Computed values

## Ga₅InAl₂As₇Sb (Pm), +1% axial strain in the [001] direction
HSEsol results
remark: doubtful: the result may owe much to the strain of another method's geometry
computed bandgap: 0.22 eV

## GaAlSe2 (I4/mcm)
LAK results
mean atomic volume: 25.9 Å^3/atom

## NiZnN (P4/mmm)
MACE-MPA-0 (machine-learned potential) results
ΔEf: 0.24 eV atom⁻¹

## pyrite PtN₂, -1.6% (001) biaxial strain
r²SCAN results
mean atomic volume: 9.1 Å^3/atom

## CaSrBa₂Te₄ (P2/m)
WC results
mean atomic volume: 37.4 Å^3/atom

## Ti2Ni6B (Fm-3m)
MACE-MPA-0 (machine-learned potential) results
VRH shear modulus G: 28.13 GPa
VRH-averaged elastic modulus E: 80.34 GPa
second-order elastic constant C11: 272.5 GPa
second-order elastic constant C12: 143.9 GPa
second-order elastic constant C44: 14.94 GPa
Hill-averaged Poisson ratio: 0.428

## PbCdSSe (R3m)
HSE06 results
computed Eg^dir: 1.522 eV

## Li₂Ca₂STeF₂ (P4mm)
vdW-DF3-opt1 results
bulk modulus B: 54 GPa

## Ag₂ScNaCl₆ (R3), at a pressure of 6 GPa
r²SCAN results
mean atomic volume: 20.9 Å^3/atom

## CuPdLa₂O₆ (R3̄)
WC results
average DOS within approximately ±0.2 eV of the Fermi level: 0.479 states/eV per atom

## Ag₆GeSO₈ (I4₁/amd)
r²SCAN results
mean atomic volume: 13.9 Å^3/atom
measured: volume 14.42 Å³/atom (diffraction)

## AuRb₂Cs₂Br₂Cl (P2/m)
vdW-DF3-opt2 results
mean atomic volume: 42.3 Å^3/atom

## Zr3TaV8 (R3m)
PBEsol results
mean atomic volume: 15.6 Å^3/atom

## InAuCuPd (Pmmm)
PET-OMat-S (machine-learned potential) results
VRH shear modulus G: 33.95 GPa
VRH-averaged elastic modulus E: 93.28 GPa
Hill-averaged Poisson ratio: 0.374
polycrystalline longitudinal sound velocity: 3.727 km s⁻¹
transverse wave speed cT in a polycrystalline solid: 1.673 km s⁻¹
Debye temperature ΘD from the average sound velocity: 220.7 K

## GeTeF₆ (R3̄)
PBEsol results
computed bandgap: 1.39 eV

## SrIn (R-3m), started as CuPt type
MS1 results
average DOS within approximately ±0.2 eV of the Fermi level: 0.920 states/eV per atom
average electron speed at the Fermi level: 5.058 10⁵ m/s
relative energy E_rel (reference: R3̄m structure): 155.8 meV atom⁻¹